| formula | space group | case | theory | remark | maximum zone-center phonon frequency (no LO-TO splitting) [cm⁻¹] | measured |
|---|---|---|---|---|---|---|
| rhombohedral ordered MgS0.5Se0.5 | R3m, rhombohedral | - | PBE | without LO-TO splitting | 365 | - |
| Ta3W2Al5 | P4/mmm | - | MACE-MPA-0 (machine-learned potential) | without LO-TO splitting | 287 | - |
| cubic perovskite lead metastannate | Pm-3m, cubic | - | MACE-MPA-0 (machine-learned potential) | without LO-TO splitting | 624 | - |
| GaAl2AsSb2 | P3m1 | -2.25% biaxial strain in the (0001) plane | PBE | without LO-TO splitting | 350 | - |
| trigonal ordered CdS0.5Se0.5 | P3m1, trigonal | - | PET-OMat-S (machine-learned potential) | without LO-TO splitting | 247 | - |
| trigonal tellurium | P3_121, trigonal | - | PBEsol+D3(BJ) | without LO-TO splitting | 128 | highest zone-centre phonon 142 cm⁻¹ (crystalline tellurium, Raman scattering) |
| cubic silver chloride (AgCl) | F-43m, cubic | uniaxial [110] strain of +1% | PBE | without LO-TO splitting | 123 | unstrained AgCl (Fm-3m): highest zone-centre phonon 105 cm⁻¹ (290 K, far-infrared reflection) |
| tetragonal AgCu2In | P4/mmm, tetragonal | - | PBE | without LO-TO splitting | 176 | - |
| monoclinic HfPtS4 | P2/m, monoclinic | +0.75% isotropic strain within the (100) plane | SevenNet-0+D3(BJ) (machine-learned potential) | without LO-TO splitting | 338 | - |
| tetragonal ordered CdS0.8Se0.2 | I4/mmm, tetragonal | - | PET-OMat-S (machine-learned potential) | without LO-TO splitting | 244 | - |
| Mn3Fe5 | Cmm2 | - | MEAM (force field) | without LO-TO splitting | 270 | - |
| monoclinic Nb2S5 | C2, monoclinic | - | PBE | without LO-TO splitting | 435 | - |
| TiWO5 | I4mm | - | PET-MAD-S 1.6 (machine-learned potential) | without LO-TO splitting | 1023 | - |
| trigonal ordered Hf0.5Zr0.5Mo2N3 | P312, trigonal | - | PBEsol | without LO-TO splitting | 607 | - |
| cubic barium zirconate | Pm-3m, cubic | under an applied pressure of 3 GPa | PBE | without LO-TO splitting | 492 | BaZrO3 (cubic perovskite, Pm-3m) at ambient pressure: highest zone-centre phonon 516 cm⁻¹ (single crystal, infrared reflectivity with Kramers-Kronig analysis) |
| W3Ag | P2/m | - | EAM (force field) | without LO-TO splitting | 220 | - |
| tetragonal AlRhCu2 | P4/mmm, tetragonal | - | SevenNet-l3i5 (machine-learned potential) | without LO-TO splitting | 296 | - |
| orthorhombic TiNbN2 | Pmm2, orthorhombic | - | PET-MAD-S 1.6 (machine-learned potential) | without LO-TO splitting | 623 | - |
| tetragonal ordered In0.5Ga0.5Se | P4/mmm, tetragonal | - | r²SCAN | without LO-TO splitting | 155 | - |
| rhombohedral magnesium silicon nitride (MgSiN2) | R3m, rhombohedral | - | PBE | without LO-TO splitting | 1031 | MgSiN2 (wurtzite-derived orthorhombic, Pna21): highest zone-centre phonon 1026 cm⁻¹ (powder, Raman) |
| cubic titanium monosilicide (TiSi) | F-43m, cubic | under an applied pressure of 12 GPa | PET-OMat-S (machine-learned potential) | without LO-TO splitting | 388 | - |
| tetragonal YScN2 | I4_1/amd, tetragonal | - | PET-OMat-S (machine-learned potential) | without LO-TO splitting | 471 | - |
| cubic ordered Mg0.75Cd0.25O | Pm-3m, cubic | +2% biaxial strain parallel to (001), zero out-of-plane strain | PBEsol | without LO-TO splitting | 561 | - |
| InAlSb2 | P-4m2 | - | revPBE | without LO-TO splitting | 296 | - |